Calculations on Tl₂Hg₃Se₄ (C2/c) with HSE06, corrected for spin-orbit coupling yield a calculated smallest direct gap of 2.19 eV. In experiments on Tl2Hg3Se4 (C2/c), the optical gap is 1.57 eV (at an unstated temperature).
Calculations on Yb₂Ni₁₂P₇ (P6̄) with PBE+D3 yield a total magnetic moment per atom of 0.00 Bohr magnetons per atom.
Calculations on Zn₂Mo₃O₈ (P6₃mc) with DFT-r2SCAN yield a cohesion energy of 5.27 eV atom⁻¹.
With revPBE, we obtain for O3-lithium cobalt oxide an effective isotropic shear modulus μ of 78.6 GPa, an isotropic Young's modulus of 198 GPa, an effective isotropic Poisson ratio of 0.261, a C11 of 328 GPa, a C12 of 92.8 GPa and a C13 of 57.5 GPa. In the lab, it shows a shear modulus of 80 GPa (pulse-echo ultrasound), a Young's modulus of 191 GPa (nanoindentation) and a Poisson's ratio of 0.24 (pulse-echo ultrasound).
Calculations on Ba₄B₁₁O₂₀F (Cmc2₁) with DFT-HSE06 yield a lattice parameter a of 18.868 Å, a cell parameter along the b axis of 10.768 Å and a lattice constant c of 8.672 Å. As measured, it has a = 18.811, b = 10.715, c = 8.603 Å (296 K, diffraction, on the paper's own axes).
Calculations on cubic cesium tin chloride (on the r2SCAN+rVV10 structure) with B3LYP yield a calculated band gap Eg of 1.62 eV. As measured, it has a band gap of 2.83 eV (cubic perovskite, powder, 300 K, UV-visible diffuse reflectance).
Calculations on Sc₂Co (I4/mcm) with rev-vdW-DF2 yield a total magnetic moment per atom of 0.00 Bohr magnetons per atom.
Calculations on Cr₂(SO₄)₃ (chromium(III) sulfate) (R3̄) with RPBE yield a spin contribution to the Cr magnetic moment of 2.43 Bohr magnetons.
Calculations on ilmenite (iron(II) titanate) with r²SCAN+D4 yield a spin contribution to the Fe magnetic moment of 3.50 Bohr magnetons. As measured, it has an ordered moment of 4 μB (ilmenite, for Fe).
Calculations on ZnO (zinc oxide) (on the r2SCAN structure) with DD-r²SCANH with spin-orbit coupling yield a calculated band gap Eg of 3.32 eV. As measured, it has a band gap of 3.35 eV (hexagonal).
With revTPSS, we obtain for SrMn2As2 (P-3m1) a ΔHf of -0.60 eV atom⁻¹.
Calculations on ThMn12-type titanium beryllide with BLYP yield a bulk modulus of 123 GPa. As measured, it has a bulk modulus of 123 GPa.
Calculations on Ti2GeC MAX phase (P63/mmc) with LAK yield an effective isotropic shear modulus μ of 115 GPa, an isotropic Young's modulus of 280 GPa, an effective isotropic Poisson ratio of 0.211, a C11 of 298 GPa, a C12 of 76.9 GPa and a C13 of 97.4 GPa.
Calculations on CrP₄ (chromium tetraphosphide) (C2/c) with DFT (LDA) yield a ΔHf of -0.40 eV atom⁻¹.
Calculations on β-Ga2O3 (C2/m) with optB86b-vdW yield a lattice parameter a of 12.342 Å, a cell parameter along the b axis of 3.067 Å, a lattice constant c of 5.849 Å and a β angle of 103.77 degrees. In the lab, it shows a = 4.982, c = 13.433 Å (298 K, on the paper's own axes).
Calculations on mullite-type PbAlO(BO₃) with DFT-PBE yield a C33 of 126 GPa, a C44 of 75.7 GPa and a C66 of 51.9 GPa.
Calculations on zinc blende gallium nitride (F4̄3m) with rVV10 (remark: without LO-TO splitting) yield a top zone-centre optical mode of 510 1/cm. As measured, it has a highest zone-centre phonon of 552 cm⁻¹.
Calculations on Tl2BiP2S7 (C2/c) with DFT-r2SCAN yield a ΔHf of -0.47 eV atom⁻¹.
With DFT-r2SCAN, we obtain for L12 Mn₃Ir a spin contribution to the Mn magnetic moment of 3.74 Bohr magnetons. When it is measured, the ordered moment is 2.6 μB (L12 (AuCu3 type), for Mn).
With OFR2, we obtain for NaI (sodium iodide) (Fm3̄m) a ΔHf of -1.34 eV atom⁻¹. Experimentally, NaI (Fm-3m) has a formation enthalpy of -287.9 kJ/mol (298 K, thermochemical table).
Calculations on CsBi₃Se₅ (Pnma) with r²SCANh yield a lattice parameter a of 22.937 Å, a cell parameter along the b axis of 4.174 Å and a lattice constant c of 12.478 Å. Measurements on it find a = 22.74, b = 4.171, c = 12.472 Å (293 K, diffraction, on the paper's own axes).
With PBE+D3, we obtain for KAg₂SbS₄ (I4̄2m) a ΔHf of -0.39 eV atom⁻¹.
Calculations on scheelite-type lead molybdate with HSE06+D3 (remark: D3 may have made this false) yield an ε∞ of 4.66.
Calculations on Th₂Se₅ (Pbcn) with r²SCAN0 yield a calculated smallest direct gap of 2.40 eV.
Calculations on Heusler Ni₂HfGa with OFR2 yield a volume per atom of 13.5 Å³ per atom. When Ni2HfGa (Fm-3m) is measured, the volume is 13.81 Å³/atom (diffraction).
Calculations on Heusler Co₂MnSi (Fm3̄m) with r²SCAN0 (remark: in its own antiferromagnetic order) yield a total magnetic moment per atom of 0.00 Bohr magnetons per atom. Experiment gives it a saturation moment per atom of 1.235 μB (polycrystal, 4.2 K, magnetisation at 70 kOe).
With DFT-PBEsol, we obtain for brucite magnesium hydroxide (P3̄m1) (remark: without LO-TO splitting) a top zone-centre optical mode of 3675 1/cm. Experimentally, it has a highest zone-centre phonon of 3697 cm⁻¹ (brucite, powder, FTIR).
With HLE17, we obtain for Zn₃P₂S₈ (P4̄n2) (on the r2SCAN structure) a calculated band gap Eg of 2.93 eV. Measurements on it find a band gap of 3.12 eV (optical).
Calculations on B27 iron monoboride with revPBE+D3 yield a total magnetic moment per atom of 0.57 Bohr magnetons per atom. In the lab, it shows a saturation moment per atom of 0.56 μB (FeB type, bulk magnetic measurements).
Calculations on ilmenite nickel titanate (R3̄) (on the r2SCAN+U structure) with G0W0@r²SCAN yield a calculated smallest direct gap of 3.72 eV.
With r²SCAN+rVV10, we obtain for Na₂W₂O₇ (sodium ditungstate) (Cmce) a cohesion energy of 5.89 eV atom⁻¹.
With r²SCAN+rVV10, we obtain for aluminate sodalite Ca₄Al₆WO₁₆ (I4̄3m) an effective isotropic shear modulus μ of 36.0 GPa, an isotropic Young's modulus of 95.3 GPa, an effective isotropic Poisson ratio of 0.323, a C11 of 114 GPa, a C12 of 77.3 GPa and a C13 of 77.3 GPa.